{"compound": "bismuth iron oxide (BiFeO3)", "space_group": "No. 160", "method": "MACE-MPA-0 (machine-learned potential)", "cell volume per atom [A^3/atom]": 13.7, "lab value": "BiFeO3 (R3c): volume 12.40 Å³/atom (10 K, diffraction)"}
{"compound": "ordered Sn0.5Si0.5O2", "space_group": "No. 7", "system": "biaxial ε_∥ = +3%, (001) plane", "method": "DFT (PBEsol)", "cell volume per atom [A^3/atom]": 18.1}
{"compound": "wurtzite aluminium antimonide", "space_group": "No. 186", "method": "DFT (PBE)", "cell volume per atom [A^3/atom]": 30.0, "lab value": "AlSb (F-43m): volume 28.86 Å³/atom (diffraction)"}
{"compound": "NiAs-type titanium(II) selenide", "method": "PET-OMat-S (machine-learned potential)", "cell volume per atom [A^3/atom]": 17.2, "lab value": "volume 17.06 Å³/atom (diffraction)"}
{"compound": "ZnMg2CdS3Se", "space_group": "No. 8", "system": "biaxial ε_∥ = -2.4%, (001) plane", "method": "SevenNet-0+D3(BJ) (machine-learned potential)", "cell volume per atom [A^3/atom]": 22.7}
{"compound": "Ta2W2Se3Te5", "space_group": "No. 156", "method": "rev-vdW-DF2", "cell volume per atom [A^3/atom]": 24.3}
{"compound": "cubic perovskite lead hafnium oxide", "system": "Pmmm initial structure", "method": "MACE-MPA-0 (machine-learned potential)", "cell volume per atom [A^3/atom]": 14.4, "lab value": "PbHfO3 (Pbam): volume 14.10 Å³/atom (100 K, diffraction)"}
{"compound": "zirconium(IV) carbide (ZrC)", "space_group": "No. 194", "system": "P63/mmc starting geometry", "method": "PET-OMat-S (machine-learned potential)", "cell volume per atom [A^3/atom]": 13.1, "lab value": "ZrC (Fm-3m): volume 12.98 Å³/atom (298 K, diffraction)"}
{"compound": "GaInNAs", "space_group": "No. 156", "method": "MACE-MPA-0 (machine-learned potential)", "cell volume per atom [A^3/atom]": 19.5}
{"compound": "Fe2C", "space_group": "Pnnm", "system": "+3% biaxial strain in the (100) plane", "method": "DFT (PBEsol)", "cell volume per atom [A^3/atom]": 9.5}
{"compound": "4H-carborundum", "system": "pressurized to 9 GPa", "method": "Vashishta (force field)", "cell volume per atom [A^3/atom]": 9.9, "lab value": "SiC (51-layer polytype, R3m) at ambient pressure: volume 10.34 Å³/atom (diffraction)"}
{"compound": "2H-tungsten(IV) selenide", "system": "biaxial ε_∥ = +3%, (0001) plane", "method": "PBE+D3(BJ)", "cell volume per atom [A^3/atom]": 20.8, "lab value": "unstrained WSe2 (P63/mmc): volume 20.15 Å³/atom (diffraction)"}
{"compound": "ordered Si0.5Ge0.5", "space_group": "No. 25", "method": "GFN1-xTB (tight binding)", "cell volume per atom [A^3/atom]": 23.2}
{"compound": "Zr2HfMg", "space_group": "No. 25", "system": "pressurized to 8 GPa", "method": "PET-MAD-S 1.6 (machine-learned potential)", "cell volume per atom [A^3/atom]": 20.4}
{"compound": "InSc2Ga3N6", "space_group": "No. 156", "method": "DFT (PBE)", "cell volume per atom [A^3/atom]": 10.9}
{"compound": "FeRu2Si", "space_group": "No. 225", "method": "DFT (PBE)", "cell volume per atom [A^3/atom]": 12.9}